Task: estimate the rev-vdW-DF2 result for orthorhombic NaIn(TeO₃)₂ (space group Pbca, #61).
Answer: volume 15.1 Å³/atom
As measured, it has a volume of 14.96 Å³/atom (298 K, diffraction).

Task: estimate the PBEsol result for α-KHF₂.
Answer: calculated least direct gap 7.12 eV

Q: What does BLYP give for rhombohedral B₄C?
A: The volume is 7.5 Å³/atom.

Task: estimate the optB88-vdW result for rhombohedral LiBaB₉O₁₅ (space group R-3c, #167).
Answer: lattice constant a 11.018 Å and lattice constant c 17.125 Å
As measured, it has a = 10.982, c = 17.067 Å (diffraction).

Task: estimate the r2SCAN, with HSE06's ε∞ result for Ba₂GdNbO₆ double perovskite (space group I4/m, #87).
Answer: static permittivity 46.2
In experiments on Ba2GdNbO6 (I4/m), the static permittivity is 40 (Hakki-Coleman resonator).

Task: estimate the HSE06+D3 result for cubic Ca₃Al₂Si₃O₁₂ (space group Ia-3d, #230).
Answer: calculated least direct gap 7.26 eV

Task: estimate the BEEF-vdW, with its ensemble's spread result for A15 Mo₃Al (space group Pm-3n, #223).
Answer: energy of formation -0.24 eV/atom

Q: What does PBE+D3 give for antifluorite Li2S (space group Fm-3m)?
A: The volume is 14.4 Å³/atom.
As measured, it has a volume of 15.62 Å³/atom (diffraction).

Task: estimate the rVV10 result for Mg2GeSe4 (space group Pnma).
Answer: energy of formation -0.82 eV/atom

Task: estimate the PBEsol result for alpha-GaF₃.
Answer: lattice constant a 4.987 Å and lattice constant c 13.119 Å
Experiment gives it a = 5, c = 12.97 Å (VF3 type).

Task: estimate the r²SCAN result for spinel ZnFe₂O₄.
Answer: lattice constant a 8.423 Å
As measured, it has a = 8.455 Å (polycrystal, XRD).

Q: What does PET-OMATPES (a learned potential that was trained on r2SCAN), at its own relaxed structure and not DFT's give for Heusler Ru₂MnSi?
A: The volume is 12.7 Å³/atom.

Task: estimate the revPBE+D3 result for jalpaite Ag₃CuS₂.
Answer: energy of formation -0.04 eV/atom

Q: What does r2SCAN0 give for zircon-type LuVO4 (space group I41/amd) (remark: without LO-TO splitting)?
A: The top optical phonon is 970 cm-1.
Experiment gives it a highest zone-centre phonon of 901 cm⁻¹ (Raman).

Q: What does PBE0 give for ZnSb2O6 (space group P42/mnm) (on the r2SCAN structure)?
A: The calculated band gap is 3.49 eV.
Measurements on it find a band gap of 3.35 eV (powder, UV-vis diffuse reflectance).

Q: What does LAK give for NaCl-type TbN?
A: The volume is 15.3 Å³/atom.
Measurements on TbN (Fm-3m) find a volume of 15.01 Å³/atom (diffraction).

Task: estimate the vdW-DF-cx result for layered perovskite Sr₂RuO₄ (space group I4/mmm, #139).
Answer: net moment 0.05 μB/atom

Task: estimate the optB88-vdW result for monoclinic CdP₄ (space group P2₁/c, #14).
Answer: energy of formation -0.09 eV/atom

Task: estimate the vdW-DF3-opt2 result for PbFeO(BO3) (space group Pnma).
Answer: lattice constant a 6.564 Å, lattice constant b 5.922 Å and lattice constant c 8.775 Å
Measurements on it find a = 7.009, b = 5.941, c = 8.334 Å (X-ray diffraction, on the paper's own axes).

Task: estimate the HSE06 result for Ga2SnGeS6 (space group Fdd2).
Answer: volume 24.8 Å³/atom
In experiments on it, the volume is 23.79 Å³/atom (298 K, diffraction).

Q: What does optB86b-vdW give for B20 PtAl?
A: The volume is 14.7 Å³/atom.

Task: estimate the BLYP result for tetragonal PdS.
Answer: volume 18.9 Å³/atom
As measured, PdS (P42/m) has a volume of 17.07 Å³/atom (diffraction).

Q: What does PBE+D3 give for delafossite CuFeO₂ (space group R-3m, #166) (remark: in its own antiferromagnetic order)?
A: The net moment is 0.00 μB/atom.
When it is measured, the saturation moment per atom is 1.25 μB (delafossite, rhombohedral, powder, in a saturating field, 8 K, pulsed-field magnetization).

Q: What does PBE+D3 give for Y2C electride (space group R-3m)?
A: The energy of formation is -0.33 eV/atom.